Simulation summary

PET-MAD-S 1.6 (machine-learned potential) predicts that a vanadium-for-Zr substitution in HfZrIr$_6$ [No. 123] (1 in every 4 substituted) has a substitutional energy of 1.12 eV.
PBEsol predicts that the (100) surface of MgCdS2 [Pna21] (3.5 Å film) has a γ$_{surf}$ of 0.40 J m⁻².
HSE03 predicts that a (100)-oriented surface of LaSc$_2$Ga$_4$ [No. 71] (t$_{film}$ = 8.1 Å) has a calculated band gap of 0.00 eV.
r²SCAN predicts that the (11-20) surface of Co3Pt3Ni [R3m] (4.0 Å film) has a vacuum work function of 4.65 eV.
HSE06 predicts that Nb$_2$TiVS$_6$O$_2$ [No. 12] has a calculated band gap of 0.00 eV.
PET-OMat-S (machine-learned potential) gives Nb$_8$Ni [No. 139] a formation energy per atom of -0.03 eV atom⁻¹.
r²SCAN predicts that V$_{Sn}$ (q = 0) (site 2 of 2) in CdSnSe$_2$ [No. 2] (24-site supercell) has an average outward breathing displacement of the defect's nearest neighbours of 0.097 Å and a largest host-atom relaxation distance of 0.146 Å.
vdW-DF3-opt2 gives the (010) surface of ScZr2Au6 [C2/m] (23.0 Å film) (remark: doubtful: it includes the strain energy of another functional's geometry) a γ$_{surf}$ of 1.22 J m⁻².
r2SCAN+rVV10 predicts that Co$_2$TiO$_4$ [No. 74] (remark: not the ground state) has a largest on-site spin moment of 2.629 μB. Experiment gives Co2TiO4 (alloy, Fd-3m) an ordered moment of 2.11 μB (for Co, 1.6 K, neutron powder diffraction).
SCAN+rVV10 predicts that a (010)-oriented surface of YbPtGe [No. 62] (t$_{film}$ = 4.4 Å) has a vacuum work function of 3.47 eV.
r2SCAN+SOC predicts that a (110)-oriented surface of TaSi$_2$C$_3$ [No. 36] (t$_{film}$ = 4.9 Å) has a vacuum work function of 3.43 eV.
HSE06 predicts that CaBiO2I [I4mm] has a lattice parameter along the a axis of 3.984 Å, a lattice parameter c of 13.60 Å, a density ρ of 6.278 g/cm³, a mean NN distance of 2.495 Å and a minimum distance between any two atoms of 2.227 Å.
MACE-MPA-0 (machine-learned potential) predicts that the (100) surface of IrAlO4 [Cmmm] (6.2 Å film) has a γ$_{surf}$ of 1.48 J m⁻².
PBEsol gives Cs$_2$PuO$_2$Br$_4$ [No. 12] a formation energy per atom of -2.03 eV atom⁻¹.
r²SCAN gives K$_2$NaMnCl$_6$ [No. 87] a largest on-site spin moment of 3.746 μB.
LDA gives a vanadium-for-Ti substitution (11-fold site) in Ti$_2$Si$_3$ [No. 69] (1 in every 12 substituted) (remark: doubtful: it includes the strain energy of another functional's geometry) a substitutional energy of 1.19 eV.
HSE06 predicts that a (001)-oriented surface of Sc$_2$W$_2$C$_3$ [No. 12] (t$_{film}$ = 5.2 Å) has a density of electronic states g(E) within roughly 0.2 eV on either side of the Fermi level of 0.348 states/eV per atom.
HSE06 predicts that In$_{P}$ in wurtzite-derived Mg$_2$PN$_3$ (1 in every 8 substituted) (remark: doubtful: it includes the strain energy of another functional's geometry) has a substitutional energy of 8.26 eV.
r²SCAN gives Bi$_{Ta}$ in Ta$_2$Co [No. 140] (1 in every 16 substituted) a density of electronic states g(E) within roughly 0.4 eV on either side of the Fermi level of 0.888 states/eV per atom.
HSE06 predicts that a (110)-oriented slab of ZrTaC (thickness ≈ 9 Å, indices referred to the ordered cell, Ge substituted for the outermost C) has a calculated band gap of 0.00 eV.
WC predicts that Cd4SeSPo2 [I-4] has a polycrystalline shear modulus in the Voigt-Reuss-Hill approximation of 11.73 GPa, a Hill Young's modulus E$_H$ of 32.46 GPa, a max. Γ phonon freq. (computed cell) of 265.5 1/cm, a polycrystalline Poisson's ratio ν (Hill average) of 0.384, a longitudinal wave velocity of the polycrystalline aggregate of 3.110 km s⁻¹ and a S-wave velocity of the polycrystalline material of 1.352 km s⁻¹.
LDA gives Ca substituting for Mg (site 1 of 2) in Mg3WPt12 [P4/mmm] (1 in 6) a density of electronic states g(E) within roughly 0.4 eV on either side of the Fermi level of 0.688 states/eV per atom.
r2SCAN+rVV10 gives Cu$_2$Al$_3$ [No. 69] a density of electronic states g(E) within roughly 0.4 eV on either side of the Fermi level of 0.323 states/eV per atom.
r²SCAN predicts that Cd$_5$ZnS$_4$Te$_2$ [No. 156] has a lattice parameter along the a axis of 4.255 Å and a lattice parameter c of 21.00 Å.